wurtzite MgTe (biaxially strained by +4.5% in the (10-10) plane, cell otherwise fixed) was studied in DFT-PBEsol, where its energy relative to the unstrained cell equals 31.20 meV/atom and its mean in-plane stress, positive in tension equals 3.069 GPa.
Within DFT-PBEsol, ordered Ge0.5Si2.5N4 (Pm) (-0.8% (001) biaxial strain) is found to have a calculated smallest direct gap of 4.202 eV.
CGeSi2 (P63mc) was studied in DFT-PBE, where its volume equals 15.6 Å³/atom.
scheelite GeO4Zr (+1.2% (110) biaxial strain) was studied in DFT-PBEsol, where its energy relative to the unstrained cell equals 3.019 meV/atom and its mean in-plane stress, positive in tension equals 3.975 GPa.
InAl3As4 (P-4m2) was studied in PET-OMAD-S (machine-learned potential), where its volume equals 24.1 Å³/atom.
Within PBE+U, CdCoMn4O8 (F-43m) is found to have a largest spin moment on one atom of 4.080 μB.
Within HSE06+D3(BJ), S (P3221) is found to have a calculated band gap of 2.76 eV. Experimentally, S (Fddd) has a band gap of 2.5 eV.
KNaCoF4 (Fmm2) was studied in DFT-PBE, where its density equals 3.131 g/cm³, its mean distance to the nearest neighbour equals 2.141 Å, its lattice constant a equals 5.794 Å, its lattice constant b equals 5.796 Å, its lattice constant c equals 12.45 Å and its mean distance from the Co site to its 6 nearest neighbours equals 2.036 Å.
Within DFT-PBE, LaPt2Si (R-3m) (with the lattice vectors of LaNi2Si) is found to have a density of states within about 0.2 eV of the Fermi level of 0.450 states/eV per atom and a mean Fermi velocity of 6.497 10⁵ m/s.
Within DFT-PBEsol, ordered Sn0.75Ge0.25Te (R3m) (-1.2% (10-10) biaxial strain) is found to have a lattice constant c of 10.70 Å, a density of 6.588 g/cm³, a mean distance to the nearest neighbour of 2.959 Å, a shortest distance from Te to its first shell of neighbours of 2.859 Å, a longest distance from Te to its first shell of neighbours of 3.353 Å and a strain normal to the (10-10) plane of 1.117 %.
LiO2Sc (P41212) was studied in DFT-PBEsol, where its elastic constant C13 equals 58.68 GPa, its elastic constant C33 equals 123.6 GPa, its elastic constant C44 equals 30.09 GPa and its Poisson's ratio (Hill average) equals 0.372.
ordered Zr0.5Ti2.5N2O3 (Cm) (biaxially strained by +1% in the (001) plane, cell otherwise fixed) was studied in DFT-PBE, where its hole mass (harmonic mean over directions) equals 0.875 m_e, its energy relative to the unstrained cell equals 2.759 meV/atom and its mean in-plane stress, positive in tension equals 4.048 GPa.
Within DFT (LDA), BN (P-6m2) (+1% uniaxial strain along [11-20]) is found to have a calculated band gap of 4.15 eV. In the lab, unstrained BN (P-6m2) shows an optical gap of 6.04 eV (deep-UV cryogenic micro-photoluminescence of the exciton).
O8PbSiTi2 (P3m1) (external pressure of 1 GPa) was studied in DFT-PBEsol, where its lattice constant a equals 5.862 Å, its lattice constant c equals 9.655 Å, its density equals 2.652 g/cm³, its mean distance to the nearest neighbour equals 1.734 Å, its shortest distance from Si to its first shell of neighbours equals 1.609 Å and its longest distance from Si to its first shell of neighbours equals 1.626 Å.
Within DFT-PBE, brookite O2Ti (+0.5% (001) biaxial strain) is found to have a mean electron effective mass of 1.57 m_e. When unstrained O2Ti (anatase, I41/amd) is measured, the electron mass is 1 m_e (single crystal).
Ga2InN3 (R3) was studied in HSE06@PBE, where its calculated band gap equals 1.92 eV.
Within rev-vdW-DF2, Co3Ge2PtSi2 (Pm) (external pressure of 6 GPa) (remark: doubtful: the average over energy may be far from the value at the Fermi level itself, and can even change the other way) is found to have a density of states within about 0.2 eV of the Fermi level of 0.431 states/eV per atom.
Al2As3In (P3m1) was studied in PBEsol0, where its calculated smallest direct gap equals 2.189 eV.
Within r2SCAN+rVV10, FePtNi2 (Pmmm) (remark: doubtful: it includes the strain energy of another functional's geometry) is found to have a formation energy of -0.14 eV/atom.
C2CrHf (R-3m) was studied in DFT-PBEsol, where its density of states within about 0.2 eV of the Fermi level equals 0.678 states/eV per atom, its mean Fermi velocity equals 2.791 10⁵ m/s, its spin polarisation near the Fermi level equals 52.54 % and its largest spin moment on one atom equals 1.522 μB.
Within DFT (LDA), monoclinic O2Zr (P21/c) is found to have a bulk modulus of 165 GPa. In the lab, it shows a bulk modulus of 159 GPa (powder, 298 K, synchrotron X-ray diffraction under hydrostatic pressure).
Within DFT-PBEsol, Ag2Au3In2Sn3 (Pm) is found to have a density of states within about 0.2 eV of the Fermi level of 0.387 states/eV per atom.
Within DFT (LDA), CoPtSi4 (P4/mmm) is found to have a formation energy of -0.57 eV/atom.
Within GW (G0W0 from PBE), GaO3Sc (R3c) (-3% [0001] uniaxial strain, lateral dimensions fixed) is found to have a calculated band gap of 5.89 eV.
Within EAM (force field), Al2Co3Cu3 (Fmmm) is found to have a bulk modulus of 85 GPa.
GeHfO8Si2 (Pm) (biaxially strained by +3% in the (010) plane, cell otherwise fixed) was studied in PBE0@PBE, where its calculated smallest direct gap equals 4.384 eV.
Within DFT-PBEsol, B3Sb2As (Imm2) (+1.5% biaxial strain in the (001) plane) is found to have a mean electron effective mass of 0.30 m_e.
rock-salt MoN was studied in PET-OMAD-S (machine-learned potential) (remark: doubtful: it includes the strain energy of another functional's geometry), where its formation energy equals -0.23 eV/atom. Experiment gives MoN (phase not stated) a formation enthalpy of -70 kJ/mol.
ordered Mg0.25Zn0.75O (P3m1) (+1.2% (11-20) biaxial strain) was studied in DFT-PBEsol, where its lowest optical phonon at the zone centre (negative if imaginary) equals 69.46 cm⁻¹.
Within DFT-PBEsol, B6P (R-3m) (+1% (10-10) biaxial strain) is found to have an energy relative to the unstrained cell of 2.575 meV/atom and a mean in-plane stress, positive in tension of 4.719 GPa.
Within DFT-PBE, a freestanding sheet of NbS4Sn is found to have a lattice constant a of 3.556 Å, a lattice constant b of 6.489 Å, a mean distance to the nearest neighbour of 2.505 Å and a height between the outermost atoms of 2.890 Å.
CrFeNi2 (Pmmm) (-0.8% (001) biaxial strain) was studied in SevenNet-l3i5 (machine-learned potential), where its energy relative to the unstrained cell equals 1.534 meV/atom and its mean in-plane stress, positive in tension equals -2.777 GPa.